Compound  Space group  Case  Theory  Remark  Result  measured
ordered Mg0.5Zn0.5S  P-4m2, No. 115  -  optB88-vdW  -  volume 22.0 Å³/atom  -
K3IO  Pm-3m, No. 221  -  GW (G0W0@PBE)  -  calculated smallest direct gap 2.276 eV  -
B2 ScCu  Pm-3m  -  r2SCAN  -  density of states within about 0.4 eV of the Fermi level 0.710 states/eV per atom  -
TaVW2  P4/mmm  -  PBEsol  without LO-TO splitting  top optical phonon 268 cm-1  -
ZnGeN2  R-3m, No. 166  -2.4% biaxial strain in the (0001) plane  PBEsol  -  calculated band gap 0.99 eV  unstrained ZnGeN2 (orthorhombic, Pna21): band gap 3.3 eV (direct)
B2 MgAg  Pm-3m  +4.5% biaxial strain in the (001) plane, other dimensions held  PET-MAD-S 1.6 (machine-learned potential)  without LO-TO splitting  top optical phonon 171 cm-1  -
CdTe  -  +0.5% biaxial strain in the (001) plane  PET-OMAD-S+D3(BJ) (machine-learned potential)  -  mean lattice thermal conductivity at 300 K 6.056 W/(m K); lattice thermal conductivity across the c axis at 300 K 6.042 W/(m K); lattice thermal conductivity along the c axis at 300 K 6.083 W/(m K); mean lattice thermal conductivity at 300 K with a single isotope of each element 6.212 W/(m K)  unstrained CdTe (F-43m): thermal conductivity 6.28 W/(m K), thermal conductivity 0.06 W/(cm K), or 6 W/(m K) (300 K); unstrained CdTe (zincblende, F-43m): thermal conductivity 0.0628 W/(cm K) (approximate)
KBiS2  R-3m, No. 166  -  PET-OMAD-S (machine-learned potential)  -  volume 26.6 Å³/atom  volume 27.18 Å³/atom (293 K, diffraction)
VZrTiN3  I4mm, No. 107  on the lattice of HfZrTiN3  PBEsol  -  net moment 0.13 μB/atom  -
AlB2P2As  I-4m2, No. 119  +0.5% uniaxial strain along [001]  WC  -  energy relative to the unstrained cell 0.207 meV/atom; uniaxial stress, positive in tension 1.052 GPa  -
ordered Ta0.5Nb0.5C  P-6m2, No. 187  -  PET-MAD-S 1.6 (machine-learned potential)  -  bulk modulus 245 GPa  -
B3 AlP  -  at 0.5 GPa  PBEsol  -  mean electron mass 0.32 m_e  -
CaAl2Si2-type BaCd2As2  P-3m1  -  PBEsol  -  calculated smallest direct gap 0.291 eV  band gap 0.4 eV (CaAl2Si2-type trigonal, ceramic, four-probe electrical resistivity versus temperature)
B2 RuAl  Pm-3m, No. 221  -  r2SCAN  -  electron-phonon coupling constant λ 0.390; electrons' mean free path at 300 K 8.736 nm  -
tetragonal PdO  P42/mmc  at 10 GPa  PBEsol  -  shear modulus (Hill average) 30.77 GPa; Young's modulus (Hill average) 88.34 GPa; elastic constant C11 288.4 GPa; elastic constant C12 144.2 GPa; elastic constant C13 225.5 GPa; elastic constant C33 414.5 GPa  -
CdSnS2  P-6m2, No. 187  -  WC  -  volume 26.0 Å³/atom  -
Ti3Al  P63/mmc  -  PET-OMAD-S (machine-learned potential)  -  elastic constant C11 -571.4 GPa; elastic constant C12 828.8 GPa; elastic constant C13 71.55 GPa; elastic constant C33 189.0 GPa; elastic constant C44 10.10 GPa  C11 183.2 GPa (single crystal, rectangular parallelepiped resonance), C12 87.8 GPa, C13 61.2 GPa, C33 218.7 GPa, C44 64.1 GPa (single crystal, rectangular parallelepiped resonance)
Ta  Im-3m  at 16 GPa  PBE  -  volume 17.0 Å³/atom  Ta (Im-3m) at ambient pressure: volume 18.06 Å³/atom (diffraction)
3C-SiC  F-43m  -  PBEsol on HSE06 bands + SOC  -  electron mobility at 300 K (mean over directions) 2070 cm²/(V s); electron mobility at 300 K (in the strained plane, on average) 2070 cm²/(V s); electron mobility at 300 K (normal to the strained plane) 2070 cm²/(V s); hole mobility at 300 K (mean over directions) 167.5 cm²/(V s); hole mobility at 300 K (in the strained plane, on average) 167.5 cm²/(V s); hole mobility at 300 K (normal to the strained plane) 167.5 cm²/(V s)  electron mobility 1000 cm²/(V s) (β, 300 K, intrinsic), hole mobility 50 cm²/(V s) (β (cubic))
wurtzite AlN  P63mc  -2% biaxial strain in the (0001) plane  PBE+D3(BJ)  -  hole mass (harmonic mean over directions) 0.883 m_e; energy relative to the unstrained cell 12.72 meV/atom; mean in-plane stress, positive in tension -9.986 GPa  -
Y3TiN4  Pm-3m, No. 221  -  PBEsol  doubtful: the cell and its end members may not have kept one structure  energy of mixing from YN and TiN in the Fm-3m structure 174.1 meV/atom  -
Be2ZnCu3  P-3m1  -  PET-OMAD-S (machine-learned potential)  -  bulk modulus 135 GPa  -
vacancy-ordered double perovskite Rb2SnCl6  -  -  GW (G0W0@PBE)  -  calculated band gap 5.08 eV  optical gap 4.42 eV (powder, diffuse reflectance)
AlB2-type MgB2  -  at 5 GPa  LDA  -  density of states within about 0.2 eV of the Fermi level 0.227 states/eV per atom; mean Fermi velocity 8.498 10⁵ m/s; Drude plasma energy (mean over directions) 7.316 eV; Drude plasma energy (in the basal plane) 7.425 eV; Drude plasma energy (along c) 7.092 eV; resistivity times mean free path, ρλ (mean over directions) 8.565 10⁻¹⁶ Ω m²  MgB2 (P6/mmm): plasma energy 6.3 eV (roughly, along c, from the spectral weight below 1.7 eV, at room temperature, by ellipsometry and reflectivity, on a single crystal); MgB2 (P6/mmm) at ambient pressure: plasma energy 6.3 eV (in the basal plane, 295 K, ellipsometry and reflectivity)